Computed values

crystal  symmetry  method  remark  formation energy [eV/atom]  experiment
tetragonal Au4AgSr2Sb3  P-4m2, No. 115  DFT-HSE06  -  -0.56  -
monoclinic BiSbSTeSe  Cm, No. 8  DFT (LDA)  doubtful: it includes the strain energy of another functional's geometry  -0.25  -
monoclinic barium metaplumbate (BaPbO3)  C2/m, No. 12  WC  doubtful: it includes the strain energy of another functional's geometry  -1.69  -
monoclinic In2YLa3Se3S3  Cm, No. 8  DFT-PBEsol  -  -1.55  -
orthorhombic Ti2ZrHfN4  Pmmm, No. 47  DFT-HSE06  doubtful: it includes the strain energy of another functional's geometry  -1.76  -
tetragonal magnesium thiogallate (MgGa2S4)  P-42m, No. 111  DFT-PBEsol  -  -0.90  -
monoclinic AlInSc2N4  P2/m, No. 10  DFT-PBEsol  -  -1.24  -
LaAgZnIn  F-43m  vdW-DF3-opt2  -  -0.40  -
YMoB4  P6/mmm  DFT-HSE06  doubtful: it includes the strain energy of another functional's geometry  -0.55  -
tetragonal AgY2Mg  P4/mmm, No. 123  DFT-PBEsol  -  -0.21  -
Na2LaBiTe3S  Pm  DFT (LDA)  -  -1.04  -
cubic Sr2Si  Fm-3m  DFT-PBEsol  -  -0.35  Sr2Si (Pnma): formation enthalpy -119.1 kJ/mol (powder, 298 K, Knudsen effusion mass spectrometry and weight loss)